We ran PBE+D3(BJ) on MoSeTe [P6_3mc] ((0001)-plane biaxial strain: +0.8%) and found that its lattice parameter along the a axis is 3.407 angstrom, its c is 13.10 angstrom, its D_calc is 7.629 g cm⁻³, its nearest-neighbor distance averaged over all atoms is 2.598 angstrom, its minimum first-shell coordination distance d_min of Mo is 2.542 angstrom and its maximum first-shell Mo–neighbour separation r_max is 2.710 angstrom. We ran DFT-PBE on MgZn5O6 [P31m] (+2% biaxial strain in the (10-10) plane, other dimensions held) and found that its E_strain is 8.054 meV/atom and its mean in-plane stress (negative in compression) is 5.258 GPa. When LaPb2TaO6 [C2/m] ((001)-plane biaxial strain: +1.5%) is calculated with DFT-PBE, the hole effective mass m_h* harmonically averaged over directions is 0.805 mₑ. When inverse perovskite Ba3PbO [Pm-3m] is calculated with PBE+D3(BJ), the E_f is -1.43 eV atom⁻¹. When GaAlO3 [Pm-3m] is calculated with DFT-PBEsol, the E_f is -1.62 eV atom⁻¹. We ran DFT (r2SCAN) on HfNb2CN2 [P3m1] and found that its DOS near E_F (about ±0.2 eV) is 0.393 states/eV per atom. We ran DFT-PBE on Pb2BiNbO6 [Amm2] (remark: doubtful) and found that its CBM effective mass is 0.71 mₑ. We ran DFT-PBE on TmCr4Sb2 [P42nm] (remark: 4f levels left out) and found that its calculated k-mesh bandgap (can be wider than the actual bandgap, values under 0.1 eV given as 0) is 0.00 eV. When Bi3Te2Se [P3m1] ((0001)-plane biaxial strain: -2.4%) is calculated with HSE06@PBE (remark: doubtful: the step to a band edge, which was taken from another method's bands, may not hold here), the calculated band gap E_g is 0.36 eV. Measurements on In0.5Ga0.5N (alloy, wurtzite, P63mc) find a band gap of 1.75 eV (film, 295 K, optical absorption). When InGaN2 [R3m] is calculated with HSEsol, the calculated direct band gap is 1.234 eV. We ran DFT-PBEsol on WZrC2 [P3m1] and found that its volume is 13.5 Å³ per atom. Experimentally, unstrained Ga0.5In0.5Sb (alloy, F-43m) has a band gap of 0.43 eV. We ran rSCAN on CuPt-ordered InGaSb2 [R3m] ((0001)-plane biaxial strain: -2.4%) and found that its calculated band gap E_g is 0.00 eV. We ran DFT-PBEsol on ScInSi2O7 [C2] and found that its CBM effective mass is 0.52 mₑ. We ran DFT-PBEsol on Fe2Co3Ga [P4/mmm] and found that its DOS near E_F (about ±0.2 eV) is 0.525 states/eV per atom, its near-E_F spin polarization is -32.64 % and its largest single-site spin moment (m_max) is 2.725 μB. We ran PBE+D3(BJ) on LiBTe2 [P3m1] and found that its calculated band gap E_g is 0.00 eV. Experiment gives PtAl (P213) a band gap of 0 eV (a metal, no gap). When PtAl [P4/mmm] is calculated with TPSS, the calculated band gap E_g is 0.00 eV.